Calculated properties

| Crystal | Space group | Case | Theory | Remark | Result | measured |
|---|---|---|---|---|---|---|
| rutile VO2 | - | - | PBEsol+U | - | volume 9.8 Å^3/atom | volume = 9.77 Å³/atom (diffraction) |
| Sr2Ge3Se8 | C2/m | at 4 GPa | r2SCAN | - | first-shell Ge bond distance (max.) 2.629 Å; volume change -7.264 % | - |
| tetragonal Na2ZnSiSe4 | I-42m | - | r2SCAN | - | absorption edge at α = 10 μm⁻¹ 3.359 eV; reflectance (589 nm) 17.99 %; optical constant n at 589 nm 2.473; extinction coefficient k at 589 nm 0.039; optical constant n at 193 nm 2.286; extinction coefficient k at 193 nm 1.390 | - |
| Zr6AlCrO2 | Amm2 | at 4 GPa | WC | - | average DOS within approximately ±0.2 eV of the Fermi level 0.715 states/eV per atom | - |
| orthorhombic Na2CdBr4 | Cmmm | -1.5% uniaxial deformation along [001] | rSCAN | - | effective mass of electrons 0.38 mₑ | - |
| YAsTe | Pnma | +4.5% shear strain between [001] and [100] | TASK | doubtful: the cells may differ in a second way, such as a distortion that only some of them made, so their differences needn't come from the stated change | reflectance (589 nm) 38.39 %; optical constant n at 589 nm 3.899; extinction coefficient k at 589 nm 1.146; optical constant n at 193 nm 1.626; extinction coefficient k at 193 nm 2.273 | - |
| rhombohedral MnO | R3m | - | HSE06 | not the ground state | maximum atom-resolved spin moment 4.553 μB | MnO (Fm-3m): ordered moment = 4.8 μB (for Mn) |
| tetragonal WGe2 | I4/mmm | -1.2% isotropic strain within the (110) plane | MACE-MPA-0 (machine-learned potential) | - | volume 15.2 Å^3/atom | - |
| tetragonal CaLiBi | P4/nmm | - | PET-OMat-S (machine-learned potential) | - | ΔH_f -0.78 eV per atom | - |
| Na2ThSb2 | P-3m1 | +2.25% shear strain between [1-100] and [11-20] | HISS | doubtful: the k-points may have missed a band edge, or a crossing of bands | theoretical lowest direct bandgap 1.729 eV | - |
| triclinic C4H4Cl2 | P-1 | 6 GPa | PBEsol+D3 | - | theoretical lowest direct bandgap 1.950 eV | - |
| trigonal BaDyO6I | P312 | - | SevenNet-0 (machine-learned potential) | - | ΔH_f -2.00 eV per atom | - |
| triclinic C6Al2Cl10N2S4 | P-1 | 2 GPa | rVV10 | - | volume 19.6 Å^3/atom | C6Al2Cl10N2S4 (P-1) at ambient pressure: volume = 22.63 Å³/atom (293 K, diffraction) |
| rhombohedral MgBe2Zn2S5 | R3m | - | HSE06 | - | lattice parameter along the a axis 3.694 Å; unit-cell edge length c 45.94 Å; calculated density 3.059 g/cm3; average nearest-neighbor distance 2.217 Å; shortest Be–neighbor distance in the first coordination shell 2.082 Å; first-shell Be bond distance (max.) 2.226 Å | - |
| triclinic Cd2Ga2Sn3 | P1 | - | PET-OMAD-S (machine-learned potential) | - | volume 23.5 Å^3/atom | - |
| hexagonal UV2 | P6/mmm | - | HISS | - | average DOS within approximately ±0.2 eV of the Fermi level 0.801 states/eV per atom; ⟨v_F⟩ 4.482 10⁵ m/s | - |
| cubic Pb2FeNbO6 | Fm-3m | - | MS0 | not the ground state; doubtful | volume 12.1 Å^3/atom | - |
| In4SiO8 | C2/m | - | r2SCAN | - | calculated density 6.038 g/cm3; average nearest-neighbor distance 1.965 Å; lattice parameter along the a axis 13.24 Å; cell length b 3.191 Å; unit-cell edge length c 10.10 Å; interaxial angle β in the conventional cell 127.5 degrees | - |
| WMoAuAl5 | Pmm2 | - | HSE06 | - | theoretical band gap 0.00 eV | - |
| MgAl10O16 | R3m | +1.6% uniaxial strain along [1-100], other dimensions held | HSE06 | - | theoretical lowest direct bandgap 6.552 eV; elastic strain energy 2.745 meV/atom; longitudinal stress in uniaxial tension (+) or compression (−) 6.376 GPa | - |
| monoclinic In6S7 | P21/m | +0.75% isotropic strain within the (001) plane | HSE06 | - | theoretical band gap 0.87 eV | unstrained In6S7 (P21/m): band gap = 0.64 eV (single crystal, electrical conductivity and Hall coefficient against temperature) |
| tetragonal Nb3B2 | P4/mbm | - | HSE06 | - | average DOS within approximately ±0.2 eV of the Fermi level 0.218 states/eV per atom | - |
| trigonal Hf3S4SeTe | P3m1 | -0.8% isotropic strain within the (0001) plane | HSE06+D3(BJ) | - | theoretical band gap 0.00 eV | - |
| trigonal Sr3PbHf2O9 | P-3m1 | - | r2SCAN | doubtful | harmonic average of the effective mass of holes over crystal directions 1.233 mₑ | - |